Calculated properties

LDA gives VBr3 (C2/m) a net magnetic moment μ of 0.50 μ_B/atom.
PBEsol predicts that SnSr2GeP4 (I-4) has a V/N of 25.1 Å³/atom.
rVV10 predicts that C8H26Al2N4 (P-1) (under an applied pressure of 3 GPa) has an electron band mass of 1.25 mₑ.
PBEsol+DMFT gives CuTi2Te4 (C2/m) a max. long-lived d moment (PM state) of 0.302 μB, an instantaneous d-shell moment (maximum over sites) of 1.616 μB and a quasiparticle mass renormalisation of 1.270.
r²SCAN predicts that Rb3NaAu2P2 (Pm) has a V/N of 29.6 Å³/atom.
r²SCAN predicts that intermetallic Ti2CrGa2 (P4/mbm) has a density of states N(E) averaged over approximately EF ± 0.2 eV of 0.777 states/eV per atom, a near-EF spin polarization of -35.09 % and a largest atomic spin magnetic moment of 3.307 μB.
PBEsol gives Zr3NbCN3 (Amm2) a bulk modulus B0 of 273 GPa.
HSE06 gives C4H24F12N12Zr2 (P-1) (remark: doubtful: this method may have relaxed the cell to another structure than the given one) a calculated min. direct gap of 6.886 eV and a mh* (harmonic average over directions) of 7.597 mₑ.
HSE06 predicts that the lead hafnium titanium oxide Pb2HfTiO6 (P4/mmm) (P4/mmm ordering, 33% unlike pairs) has a calculated bandgap energy of 2.90 eV.
PET-OMAD-S+D3(BJ) (machine-learned potential) predicts that C5H4N2O3S2 (P-1) (-3.6% biaxial strain in the (001) plane) has a V/N of 10.1 Å³/atom. Experiment gives unstrained C5H4N2O3S2 (P-1) a volume of 11.38 Å³/atom (293 K, diffraction).
PBEsol predicts that intermetallic TiFe4Al8 (I4/mmm) (under an applied pressure of 5 GPa) has a polycrystalline transverse sound velocity of 4.607 km s⁻¹ and a Debye temperature (elastic) of 645.9 K.
PET-OMat-S (machine-learned potential) gives intermetallic Co2Al2Sn (P-3m1) a modulus of rigidity (Hill average) of 66.06 GPa, a polycrystalline Young's modulus (Hill) of 169.6 GPa, an elastic stiffness coefficient c11 of 222.8 GPa, an elastic stiffness coefficient c12 of 99.41 GPa, an elastic stiffness coefficient c13 of 71.25 GPa and an elastic stiffness coefficient c33 of 244.5 GPa.